1T-ZrSe2 (P-3m1) (at 0.5 GPa) was studied in r²SCAN+rVV10, where its theoretical band gap equals 0.5 eV. In experiments on ZrSe2 (P-3m1) at ambient pressure, the optical gap is 1.2 eV (nominal composition, actually Se-deficient, optical measurements). Within DFT-HSE06, Ir$_8$CuAg (P4/m) (remark: doubtful: it includes the strain energy of another functional's geometry) is found to have a formation energy per atom of 0.2 eV/atom. HMgOF (Pmn2$_1$) was studied in SevenNet-0 (machine-learned potential), where its volume per atom equals 9 A^3/atom. Experiment gives HMgOF (Pnma) a volume of 9.10 Å³/atom (diffraction). Within SevenNet-0+D3(BJ) (machine-learned potential), β-GaSe (P6$_3$/mmc) is found to have a volume per atom of 25 A^3/atom. In experiments on GaSe (P63/mmc), the volume is 24.24 Å³/atom (diffraction). Within revTPSS, Al2TeS (P4/mmm) (on the lattice of Hg2TeS) is found to have a near-Fermi-level density of states (DOS, window half-width ≈ 0.2 eV) of 0.379 states/eV per atom and an average v$_F$ of 8.262 10⁵ m/s. FeCoAl$_2$ (P4/mmm) was studied in SevenNet-0 (machine-learned potential), where its volume per atom equals 12 A^3/atom. Within PET-OMat-S (machine-learned potential), K2FeSe2 (Ibam) is found to have an incompressibility of 20 GPa. VSiC$_2$ (R3m) was studied in DFT-r2SCAN, where its volume per atom equals 11 A^3/atom. Within DFT-r2SCAN, Ba$_4$NiBiO$_8$ (Cmmm) (under uniaxial strain of +3% in the [001] direction) is found to have a volume per atom of 16 A^3/atom. Within DFT-r2SCAN, HgFeC$_4$N$_4$S$_4$ (I-4) is found to have a formation energy per atom of 0.1 eV/atom. C$_4$H$_6$N$_2$Se$_2$Ge (Pmmn) was studied in DD-r²SCANH, where its theoretical direct band gap equals 5.969 eV. Within DFT (LDA), Au$_2$AgSb (P4/mmm) is found to have a near-Fermi-level density of states (DOS, window half-width ≈ 0.2 eV) of 0.390 states/eV per atom. Zn$_3$SeTe$_2$ (C222) was studied in PET-OMAD-S (machine-learned potential) (remark: without LO-TO splitting), where its highest-frequency Γ mode without LO–TO splitting equals 212 cm⁻¹. Sr$_3$Al$_2$Sn$_4$ (C2/m) was studied in DFT-r2SCAN, where its Θ$_D$ (elastic) equals 237.8 K. Within DFT-PBEsol, ordered Ba$_{0.25}$Sr$_{0.75}$O$_2$ (Fmmm) (under uniaxial strain of -2% in the [001] direction) is found to have a theoretical direct band gap of 2.063 eV. NaCaSbCl$_6$ (P312) was studied in DFT-PBEsol, where its electron effective mass equals 1.13 m0.